Calculated properties

When Cu3SbSe4 (I-42m) is calculated with optB86b-vdW, the cell volume per atom is 22.9 Å³/atom. As measured, Cu3SbSe4 (I-42m) has a volume of 22.59 Å³/atom (diffraction). When Fe3Al2Si4 (#63) is calculated with HSEsol, the Fe spin moment is 0.00 μB. When ZnCr2O4 (Fd-3m) is calculated with HSE06, the calculated band gap is 4.59 eV. We ran r2SCAN on BaZnP2O7 (#2) and found that its electronic part of the relative permittivity (ε_el) is 2.84.